Simulation summary

Compound  Symmetry  measured  Theory  Remark  Compression modulus [GPa]
TaNbW2S8  Cmmm  -  PET-OMAD-S (machine-learned potential)  -  129
wurtzite AlN  P6$_3$mc, no. 186  bulk modulus = 200 GPa  PET-MAD-S 1.6 (machine-learned potential)  -  193
MoCrC2  P63/mmc  -  PET-OMat-S (machine-learned potential)  -  349
cubic K$_2$AgAlCl$_6$  Fm$\bar{3}$m, no. 225  -  DFT-r2SCAN  -  34
zinc-blende SiGe  F-43m  -  DFT-PBEsol  -  81
tetragonal Mn$_6$NiAlC$_2$  P4/mmm, no. 123  -  DFT-PBEsol  -  199
KYNb2O6  P4/mmm  -  MACE-MPA-0 (machine-learned potential)  -  177
hexagonal Al$_3$V$_3$N$_8$  P$\bar{6}$, no. 174  -  MACE-MPA-0 (machine-learned potential)  -  135
tetragonal Ca$_2$VGeO$_6$  P4/mmm, no. 123  -  CHGNet 0.3.0 (machine-learned potential)  -  174
trigonal ordered ZnSe$_{0.5}$Te$_{0.5}$  P3m1, no. 156  -  vdW-DF-C09  -  65
Zr6CN3  R3  -  PET-MAD-S 1.6 (machine-learned potential)  -  172
tetragonal ordered Sc$_{0.75}$Ga$_{0.25}$N  P4/mmm, no. 123  -  PET-OMat-S (machine-learned potential)  -  190
trigonal ordered Ga$_{0.5}$Al$_{0.5}$Sb  P3m1, no. 156  -  DFT (LDA)  -  56
auricupride (Cu$_3$Au)  -  bulk modulus = 152 GPa  EAM (force field)  -  105
monoclinic Fe$_2$MnNi  P2/m, no. 10  -  MACE-MPA-0 (machine-learned potential)  not the ground state  129
IrAgCu4  Pm  -  SevenNet-l3i5 (machine-learned potential)  -  160